When RuCuAl2 [Cmme, No. 67] (+2.4% [100] uniaxial strain) is calculated with DFT (r2SCAN), the volume is 13.4 Å3/atom.

When barium orthoplumbate [Pbam, No. 55] is calculated with DFT (PBEsol), the volume is 17.5 Å3/atom. Experiment gives Ba2PbO4 (I4/mmm) a volume of 17.53 Å³/atom (diffraction).

We ran EAM (force field) on Fe3Co2Ni2 [Cm, No. 8] (remark: without LO-TO splitting) and found that its highest phonon wavenumber at q = 0 (without LO–TO splitting) is 298 cm⁻¹.

When WNbO4 [Pmmm, No. 47] is calculated with DFT (PBE) (remark: doubtful: the average over energy may be far from the value at the Fermi level itself, and can even change the other way), the near-Fermi-level density of states (DOS, window half-width ≈ 0.4 eV) is 0.453 states/eV per atom.

We ran DFT (PBEsol) on dicalcium germanate [P63mc, No. 186] (remark: doubtful) and found that its harmonic mean of the directional hole effective masses is 1.869 m_e.

When half-Heusler MgAuSn [F-43m, No. 216] (ε = +2.4% along [110], all other strain components zero) is calculated with PET-OMAD-S (machine-learned potential), the strain-induced change in total energy is 4.292 meV atom⁻¹ and the σ_uniaxial (tensile > 0) is 2.571 GPa.

When Bi4PO4I [C2/m] is calculated with DFT (PBEsol), the cell parameter a is 12.70 Å, the unit cell dimension b is 3.857 Å, the c-axis length is 8.152 Å, the crystallographic density D_x is 9.121 g cm⁻³, the average nearest-neighbour interatomic distance is 2.414 Å and the conventional unit cell angle β is 105.3 degrees.

We ran DFT (PBEsol) on AuCdPb8 [C222] and found that its crystallographic density D_x is 11.30 g cm⁻³, its average nearest-neighbour interatomic distance is 2.958 Å, its cell parameter a is 6.933 Å, its unit cell dimension b is 11.98 Å, its c-axis length is 6.961 Å and its avg. NN distance at the Pb site (4 neighbors) is 3.113 Å.

We ran DFT (PBE) on LiFeC2O6 [R32, No. 155] and found that its highest spin magnetic moment among all atomic sites is 4.023 μB.

When RbAgF3 [Pm-3m] (-0.5% uniaxial strain along [111]) is calculated with SevenNet-0 (machine-learned potential), the frequency of the lowest Γ-point optical mode (negative values denote imaginary frequencies) is 65.82 cm⁻¹.

We ran GLLB-SC on dirubidium trisulfide [Cmc21, No. 36] (ε_biax = +1% in the (100) plane, all other strains zero) and found that its electron effective mass is 0.76 m_e.

We ran rev-vdW-DF2 on TiMoTe4 [P-6m2] (+3% biaxial strain in the (0001) plane) and found that its computed band gap is 0.00 eV.

When NaCoInF6 [P321, No. 150] is calculated with DFT (r2SCAN), the magnetization M is 0.33 μB/atom.

When Sn5S3Se7 [P3m1, No. 156] is calculated with SevenNet-0+D3(BJ) (machine-learned potential) (remark: without LO-TO splitting), the highest phonon wavenumber at q = 0 (without LO–TO splitting) is 286 cm⁻¹.

When Sn4Si4C5Ge3 [Pm, No. 6] (biaxially strained by -1.5% in the (100) plane) is calculated with DFT-LDA, the near-Fermi-level density of states (DOS, window half-width ≈ 0.4 eV) is 0.142 states/eV per atom.

We ran HSEsol+SOC on In2AsP [P-4m2] (-2.4% biaxial strain in the (001) plane) and found that its computed smallest valence-to-conduction band gap at the same k-point is 0.745 eV.

We ran DFT (r2SCAN) on In3AlN4 [P3m1] and found that its elastic constant C13 is 98.86 GPa, its elastic constant C33 is 286.4 GPa, its elastic constant C44 is 55.12 GPa, its Poisson's ratio (Voigt–Reuss–Hill average) is 0.315, its Vickers hardness (empirical model) is 9.735 GPa and its polycrystalline longitudinal sound velocity is 6.201 km/s.

When diamond-cubic germanium is calculated with DFT (r2SCAN), the volume is 22.8 Å3/atom. When it is measured, the volume is 22.63 Å³/atom (diffraction).

When Zn5SSe2Te2 [R3m, No. 160] is calculated with DFT (PBEsol), the computed smallest valence-to-conduction band gap at the same k-point is 0.354 eV.

When CdSn2ZnO4 [P4mm, No. 99] is calculated with r²SCAN+D3(BJ), the electron effective mass is 0.39 m_e.

When an atomically thin sheet of elemental phosphorus is calculated with PET-OMat-S (machine-learned potential), the frequency of the lowest Γ-point optical mode (negative values denote imaginary frequencies) is 434.3 cm⁻¹.

When PtAuSn6Bi2 [C2, No. 5] is calculated with MACE-MPA-0 (machine-learned potential), the volume is 26.6 Å3/atom.

We ran DFT-LDA on Co2SSe [P4mm, No. 99] and found that its near-Fermi-level density of states (DOS, window half-width ≈ 0.2 eV) is 1.115 states/eV per atom, its avg. Fermi velocity v_F is 2.294 10⁵ m/s, its highest spin magnetic moment among all atomic sites is 0.005 μB and its spin polarisation in the vicinity of the Fermi level is 20.83 %.

We ran DFT (PBEsol) on Zn4S2SeTe [P3m1, No. 156] (ordered P3m1 structure with 10% unlike-atom pairs) and found that its enthalpy of formation is -0.62 eV/atom.

When HgInGaTe4 [I-4] (+0.75% biaxial strain in the (001) plane) is calculated with PET-OMAD-S (machine-learned potential), the frequency of the lowest Γ-point optical mode (negative values denote imaginary frequencies) is 40.08 cm⁻¹.

We ran PET-MAD-S 1.6 (machine-learned potential) on Ga4InAs2Sb3 [R3m, No. 160] and found that its isotropic shear modulus μ (Hill approximation) is 29.59 GPa, its VRH-averaged elastic modulus E is 74.58 GPa, its elastic constant C11 is 92.88 GPa, its elastic constant C12 is 30.87 GPa, its elastic constant C13 is 27.42 GPa and its elastic constant C33 is 110.1 GPa.

We ran TPSS on In2CuSn [C2/m, No. 12] (under 0.5 GPa) and found that its near-Fermi-level density of states (DOS, window half-width ≈ 0.2 eV) is 0.399 states/eV per atom and its avg. Fermi velocity v_F is 11.00 10⁵ m/s.

When B2 WMo [Pm-3m, No. 221] (-4.5% [111] uniaxial strain) is calculated with EAM (force field), the strain-induced change in total energy is 41.30 meV atom⁻¹ and the σ_uniaxial (tensile > 0) is -19.62 GPa.

When NbMo2WSe8 [Pmm2, No. 25] is calculated with DFT-LDA, the near-Fermi-level density of states (DOS, window half-width ≈ 0.4 eV) is 0.337 states/eV per atom.

We ran vdW-DF-C09 on CuCo2Ni [Pmm2, No. 25] and found that its magnetization M is 0.94 μB/atom.

When Hf2CN [R-3m, No. 166] (biaxially strained by +2% in the (11-20) plane) is calculated with DFT (r2SCAN), the volume is 12.3 Å3/atom.

When Fe5Pt2Ni3 [P4/mmm, No. 123] is calculated with PET-OMat-S (machine-learned potential), the enthalpy of formation is -0.10 eV/atom.